First-principles data

A sheet of TlGaGe2Te2 (R3m) (1 layer) was studied in PET-MAD-S 1.6+D3(BJ) (machine-learned potential), where its heat of formation equals -0.1 eV atom⁻¹. Within DFT-PBE, trigonal PtK₂Si₂ (P-3m1, trigonal) is found to have a heat of formation of 0.0 eV atom⁻¹. Within DFT-PBE, the AlB2-type yttrium diboride (11-20) surface (P6/mmm, hexagonal) (11.5 Å film) is found to have a DOS near E_F (about ±0.2 eV) of 0.374 states/eV per atom. Within PBE0@PBE, MgCdI4 (C2/m) is found to have a theoretical band gap of 3.9 eV. Within DFT-PBE, the (110) surface of L10 NiFe (P4/mmm) (10.5 Å film) (remark: doubtful) is found to have a spin polarisation near the Fermi level of -61.44 %. Within SevenNet-l3i5 (machine-learned potential), rock-salt tin telluride (Fm-3m, cubic) is found to have a V/N of 33 Å³ per atom. As measured, it has a volume of 31.55 Å³/atom (diffraction). tetragonal Cu₂ScPS₂ (I4/mmm, tetragonal) was studied in DFT-PBE, where its V/N equals 19 Å³ per atom. A substitutional Pt atom in body-centered cubic molybdenum (1 in 32) was studied in DFT-PBE, where its DOS near E_F (about ±0.4 eV) equals 0.688 states/eV per atom. A neutral In monovacancy (site 2 of 3) in rhombohedral ordered In₁.₅Ga₀.₅O₃ (R3, rhombohedral) (40-atom cell, from the pure elements) was studied in DFT-PBE, where its E_form equals 8.1 eV. A sheet of Sb2S3 (Pnma) (2 layers) was studied in DFT (LDA), where its E_vac − E_VBM equals 5.5 eV. monoclinic Ga₅InAs₆ (Pm, monoclinic) was studied in DFT-PBEsol, where its heat of formation equals -0.3 eV atom⁻¹. A freestanding sheet of 2H-vanadium ditelluride (2 layers) was studied in rev-vdW-DF2, where its electronic DOS g(E_F) equals 0.222 states/eV per atom, its spin polarisation near the Fermi level equals -36.93 % and its highest spin moment of any atom equals 0.931 Bohr magnetons. CsCl-type potassium chloride was studied in DFT (LDA) (remark: doubtful: it includes the strain energy of another functional's geometry), where its heat of formation equals -2.1 eV atom⁻¹. In experiments on KCl (Fm-3m), the formation enthalpy is -436 kJ/mol, or -2.26 eV/atom (standard enthalpy). Hf replacing Nb in cubic ordered Ta₀.₇₅Nb₀.₂₅C (Pm-3m, cubic) (1 in 4) was studied in PET-MAD-S 1.6 (machine-learned potential), where its energy of substitution equals -0.9 eV. Within DFT-PBE, In2BiGaO6 (R3) is found to have a ρ_calc of 7.645 g/cm³, a mean distance to the closest neighbouring atom of 2.106 angstrom, a lattice parameter along the a axis of 5.579 angstrom, a c lattice constant of 14.61 angstrom, an average distance between In and its 6 nearest neighbours of 2.227 angstrom and an average distance between Bi and its 6 nearest neighbours of 2.391 angstrom. The (010) surface of Ti2SiGe (C2/m) (7.3 Å film) was studied in DFT-r2SCAN (remark: doubtful: it includes the strain energy of another functional's geometry), where its surface energy γ equals 1.7 J/m2. Within SevenNet-0 (machine-learned potential), the rhombohedral Al₂CTe (11-20) surface (R3m, rhombohedral) (9.2 Å film) is found to have a surface energy γ of 0.4 J/m2. Within DFT-PBEsol, the (11-20) surface of InGaP2 (P3m1) (6.0 Å film) is found to have a conduction band minimum below the vacuum level of 4.5 eV. Within PBE0@PBE, orthorhombic Ta₂O₅ (tantalum pentoxide) (Cmmm, orthorhombic) is found to have a theoretical direct band gap of 5.207 eV. In the lab, Ta2O5 (Amm2) shows a band gap of 4.0 eV (powder, diffuse reflectance). Within RPBE, orthorhombic ordered NiGe₀.₅Si₀.₅ (Pmm2, orthorhombic) is found to have a DOS near E_F (about ±0.4 eV) of 0.314 states/eV per atom. Within RPBE, the (110) surface of KNaAu2 (P4/mmm) (10.7 Å film) is found to have a DOS near E_F (about ±0.2 eV) of 0.202 states/eV per atom. Within HSE06@PBE, the (100) surface of HInO2 (Pmn21) (9.9 Å film) is found to have an E_vac − E_VBM of 7.8 eV. A sheet of BiSbTe2Se (R3m) (2 layers) was studied in LDA+SOC (remark: doubtful), where its WF equals 5.6 eV. Within DFT-PBE, TiWCu2 (P4mm) is found to have a DOS near E_F (about ±0.4 eV) of 0.925 states/eV per atom and an excess enthalpy over a mechanical mixture of P4/nmm TiCu and P4/nmm WCu of 61.63 meV atom⁻¹. Within PET-OMat-S (machine-learned potential), Ga replacing Al (site 5 of 5) in trigonal ordered W₀.₅Mo₀.₅Al₅ (P312, trigonal) (1 in 30) is found to have an energy of substitution of 0.3 eV. the rhombohedral bismuth (11-20) surface (R-3m, rhombohedral) (9.2 Å film) was studied in DFT-PBE, where its mean distance to the closest neighbouring atom equals 3.065 angstrom, its height difference between the highest and lowest nuclei in the film equals 6.699 angstrom and its minimum interatomic distance equals 3.065 angstrom. Within DFT-HSE06, a freestanding sheet of CdBr₂ (cadmium bromide) is found to have an E_vac − E_VBM of 8.1 eV. Within HSEsol, TiSiO4 (P2) is found to have a theoretical band gap of 5.8 eV. tetragonal Au₂Y₃ (P4/mbm, tetragonal) was studied in DFT-r2SCAN, where its theoretical band gap equals 0.0 eV. Within r2SCAN+D3(BJ), a freestanding sheet of 1T-hafnium disulfide (P-3m1, trigonal) (1 layer) is found to have a conduction band minimum below the vacuum level of 5.0 eV. Te substituting for Br in a sheet of Ca2CuO2Br2 (1 in 8) was studied in DFT-PBEsol, where its energy of substitution equals 2.8 eV. The (100) surface of Ni3Fe (Pmmn) (6.0 Å film) was studied in DFT-PBE, where its DOS near E_F (about ±0.2 eV) equals 1.150 states/eV per atom, its spin polarisation near the Fermi level equals -70.80 % and its highest spin moment of any atom equals 2.992 Bohr magnetons.